Simulation summary

compound	symmetry	system	lab value	theory	remark	result
ordered PbSe$_{0.2}$Te$_{0.8}$	C2/m, No. 12	-	-	PBE	-	Debye temperature (elastic) 178.8 K
Na4AgCl5	C2/m	Se substituting for Cl (site 3 of 3), 1 in 15	-	HSE06@PBE	-	theoretical largest energy gap near the Fermi level 2.587 eV; theoretical HOMO-LUMO gap 0.831 eV; net μ$_{spin}$ per cell 1 Bohr magnetons; largest local spin magnetic moment μ$_{spin}$ 0.165 Bohr magnetons
ordered SnS$_{0.5}$Se$_{1.5}$	P$\bar{1}$, No. 2	neutral missing selenium atom (site 2 of 3), 24-atom supercell, elemental reference states	-	rev-vdW-DF2	doubtful: it includes the strain energy of another functional's geometry	formation energy E$_{f}$ 0.99 eV
rock salt BaS	Fm$\bar{3}$m, No. 225	neutral lithium interstitial defect, Ba-rich case, periodic cell with 32 atoms	-	PBEsol	doubtful: it includes the strain energy of another functional's geometry	formation energy E$_{f}$ 0.47 eV
ordered Mg$_{0.375}$Zn$_{0.625}$O	Amm2, No. 38	nickel atom occupying a zinc lattice site (site 1 of 3), x_Ni = 20%	-	HSE03	-	theoretical largest energy gap near the Fermi level 1.320 eV; theoretical HOMO-LUMO gap 1.320 eV; net μ$_{spin}$ per cell 2 Bohr magnetons; largest local spin magnetic moment μ$_{spin}$ 1.722 Bohr magnetons
ordered PtS$_{0.75}$Se$_{1.25}$	P3m1, No. 156	antimony atom occupying a platinum lattice site (site 4 of 4), 1/12 substitution	-	r2SCAN+rVV10	-	electronic density of states near the Fermi level (within about 0.4 eV) 0.190 states/eV per atom
Li2CS2O	Cc	-	-	PBE	-	atomic volume 15.9 Å^3/atom
Cd$_{2}$HgS$_{2}$Te	P3m1, No. 156	(11$\bar{2}$0) facet, 8.6 Å thick	-	PW91	-	theoretical E$_{g}$ (direct) 1.172 eV
cubic perovskite RbCdF$_{3}$	-	neutral missing cadmium atom, 40-atom supercell, elemental reference states	-	PBE	doubtful	formation energy E$_{f}$ 6.45 eV
θ-CuGa$_{2}$	P4/mmm, No. 123	nickel atom occupying a copper lattice site, 1/8 substitution	-	LDA	-	unit cell dimension a 2.773 Å; c 5.670 Å; average distance from the impurity site to the 12 nearest atoms 2.592 Å; relative change in volume per atom -0.960 %
ordered PbS$_{0.2}$Se$_{0.4}$Te$_{0.4}$	R3m, No. 160	-	-	r2SCAN	doubtful	electron band mass 0.15 m_0
Sc2InAlO6	R3	Pb substituting for Al, 1 in 4	-	HSE06	-	theoretical HOMO-LUMO gap 1.106 eV; net μ$_{spin}$ per cell 1 Bohr magnetons; largest local spin magnetic moment μ$_{spin}$ 0.153 Bohr magnetons
ordered Mg$_{0.5}$Zn$_{0.5}$O	P3m1, No. 156	neutral missing zinc atom, 36-atom supercell, elemental reference states	-	MACE-MPA-0+D3(BJ) (machine-learned potential)	-	formation energy E$_{f}$ 4.42 eV
ordered Mg$_{0.375}$Zn$_{0.625}$Se$_{0.75}$Te$_{0.25}$	P1, No. 1	-	-	HSE06@PBE	-	theoretical bandgap energy 2.23 eV
Ba2FeTaO6	P4/mmm	-	-	r2SCAN	not the ground state	unit cell dimension a 4.027 Å; c 8.314 Å; density 7.481 g/cc; average nearest-neighbor distance ⟨d$_{NN}$⟩ 2.148 Å; mean bond length at the Fe site for 6-fold coordination 2.073 Å
K$_{2}$Sb$_{4}$S$_{7}$	C2/c, No. 15	-	-	rev-vdW-DF2	-	theoretical largest energy gap near the Fermi level 1.141 eV; theoretical HOMO-LUMO gap 1.141 eV
zinc-blende CdS	F-43m	-	volume 24.81 Å³/atom (diffraction)	PET-OMAD-S (machine-learned potential)	-	atomic volume 24.7 Å^3/atom
cubic Ag2O	Pn-3m	(111) surface, 5.6 Å film	-	HSE06	-	VBM depth below vacuum 6.07 eV
calcium magnesium silicide (Ca$_{3}$MgSi$_{2}$)	Pn$\bar{3}$m, No. 224	-	-	MACE-MPA-0+D3(BJ) (machine-learned potential)	-	incompressibility 44 GPa
perovskite BaSnO$_{3}$	-	strontium atom occupying a barium lattice site, 1/8 substitution	-	PBEsol	-	unit cell dimension a 4.126 Å; average distance from the impurity site to the 12 nearest atoms 2.883 Å; relative change in volume per atom -0.640 %
4H-ZnS	-	(10$\bar{1}$0) facet, 6.7 Å thick	ZnS (phase not stated): electron affinity 3.9 eV (300 K)	PBE	-	electron affinity 3.81 eV
ordered In$_{0.5}$Ga$_{0.5}$Se	R3m, No. 160	isolated sheet, 1-layer slab	-	HSE06@PBE	doubtful	electron affinity 3.96 eV
BiSb$_{3}$Te$_{6}$	-	isolated sheet	-	LDA	-	electron affinity 4.49 eV
lanthanum titanium molybdenum nitride (La$_{2}$TiMoN$_{4}$)	P$\bar{6}$m2, No. 187	neutral carbon interstitial defect, cell size N$_{atoms}$ = 32	-	PBEsol	-	electronic density of states near the Fermi level (within about 0.4 eV) 0.286 states/eV per atom